Simulation summary

[r2SCAN+D3(BJ)] 1T-SnSe2 in P-3m1, +1.5% biaxial strain in the (10-10) plane: volume per atom = 26.9 A^3/atom; vs experimental value: unstrained SnSe2 (P-3m1): volume = 25.64 Å³/atom (diffraction)